formula, symmetry, system, functional, remark, result, lab value
PtNi3Ge4, Pm, -0.5% biaxial strain in the (100) plane, PBE, -, longest Pt–neighbour distance in the first coordination sphere 2.891 angstrom; εzz (z normal to the (100) plane) 0.518 %, -
GaTe, -, sheet, LDA, -, calculated band gap 1.53 eV, -
Ga3PAs2, "P3m1, no. 156", lattice parameters set to Al3PAs2 values, LDA, -, conduction-band effective mass 0.05 m0, -
ScTaO4 (scandium tantalate), "Cmmm, no. 65", -, PBEsol, -, unit cell dimension a 6.660 angstrom; lattice parameter b 6.852 angstrom; unit-cell edge length c 3.112 angstrom; density ρ 6.780 g/cc; average nearest-neighbor distance 1.997 angstrom; shortest Sc nearest-neighbour distance 2.074 angstrom, -
W2GeSi3, I41md, +1% uniaxial strain along [001], r2SCAN, -, unit cell dimension a 4.579 angstrom; unit-cell edge length c 15.94 angstrom; density ρ 10.43 g/cc; average nearest-neighbor distance 2.613 angstrom; shortest Si nearest-neighbour distance 2.590 angstrom; longest Si–neighbour distance in the first coordination sphere 2.708 angstrom, -
cubic zirconium oxide, "Fm-3m, no. 225", -, LDA, -, directionally averaged hole effective mass (harmonic mean) 0.706 m0, -
intermetallic NiIn4, "Ccce, no. 68", -, PBE, -, cell volume per atom 23.5 Å3/atom, -
zirconium titanium oxide ZrTi3O8, "P1, no. 1", -, PET-MAD-S 1.6 (machine-learned potential), -, cell volume per atom 10.4 Å3/atom, -
TiWRuPt, P4mm, -, PET-OMat-S (machine-learned potential), -, Voigt–Reuss–Hill shear modulus 59.64 GPa; E_VRH 163.3 GPa; elastic constant C11 257.9 GPa; elastic constant C12 212.8 GPa; elastic constant C13 180.9 GPa; elastic constant C33 229.3 GPa, -
1T-vanadium disulfide, -, lattice parameters set to TiS2 values, r2SCAN+rVV10, -, "near-Fermi-level density of states (DOS, window half-width ≈ 0.2 eV) 0.424 states/eV per atom; mean Fermi speed 1.284 10⁵ m/s; degree of spin polarisation around EF 95.92 %; maximum spin magnetic moment on a single atom 1.253 Bohr magnetons", -
AgNiSbCl, R3m, -, LDA, -, cell volume per atom 18.6 Å3/atom, -
sodium niobium selenide NaNbSe2, "P6_3/mmc, no. 194", under biaxial strain of -1.2% in the (0001) plane, PBEsol, -, calculated band gap 0.51 eV, -
Pb2ZnSSe2, I-4m2, on the lattice of Cd2ZnSSe2, MACE-MPA-0 (machine-learned potential), -, lowest optical phonon frequency at Γ (imaginary shown as negative) -70.16 cm^-1, -
Pt3RhAl4, R3, -, LDA, -, cell volume per atom 14.0 Å3/atom, -
GeC (germanium carbide), "R-3m, no. 166", at p = 6 GPa, GFN1-xTB (tight binding), doubtful: it relaxed to a cell whose proportions differ from the given one's by over 8%, cell volume per atom 15.5 Å3/atom, -
FeS (ferrous sulfide), "P4/nmm, no. 129", -, LDA, -, "near-Fermi-level density of states (DOS, window half-width ≈ 0.2 eV) 0.534 states/eV per atom; mean Fermi speed 3.123 10⁵ m/s", -
intermetallic MoSn2, "P6_222, no. 180", under biaxial strain of +0.8% in the (0001) plane, HSE06, "doubtful: the step to a band edge, which was taken from another method's bands, may not hold here", calculated band gap 0.70 eV, -
Mg6S5Se, "P3m1, no. 156", -, SevenNet-0 (machine-learned potential), -, cell volume per atom 23.7 Å3/atom, -
GeSi3, "P3m1, no. 156", under biaxial strain of +2% in the (10-10) plane, GW (G0W0@PBE), -, calculated minimum direct band gap 1.169 eV, -
wurtzite GaAs, P63mc, -, PBEsol, -, calculated minimum direct band gap 0.386 eV, "GaAs (cubic, F-43m): band gap = 1.35 eV"
antiferrodistortive europium titanium oxide, -, under biaxial strain of +2.4% in the (001) plane, HSEsol, -, maximum spin magnetic moment on a single atom 6.698 Bohr magnetons, -
HfTiO4 (hafnium titanate), "I-4m2, no. 119", -, PBE, doubtful: it includes the strain energy of another functional's geometry, formation enthalpy -3.29 eV per atom, "HfTiO4 (orthorhombic alpha-PbO2 type, disordered, Pbcn): formation enthalpy = -2034 kJ/mol (powder, 298 K, oxide-melt solution calorimetry with tabulated oxide enthalpies)"
mercury zinc telluride Hg2ZnTe3, "P3m1, no. 156", -, PBEsol, "doubtful: the k-mesh, or the interpolation on it, may be too coarse", Voigt–Reuss–Hill shear modulus 14.76 GPa; E_VRH 39.82 GPa; elastic constant C11 64.95 GPa; elastic constant C12 35.68 GPa; elastic constant C13 29.18 GPa; elastic constant C33 76.60 GPa, -
VOF, P21/c, -, PBE, -, "near-Fermi-level density of states (DOS, window half-width ≈ 0.4 eV) 0.280 states/eV per atom; degree of spin polarisation around EF 99.37 %; maximum spin magnetic moment on a single atom 1.675 Bohr magnetons", -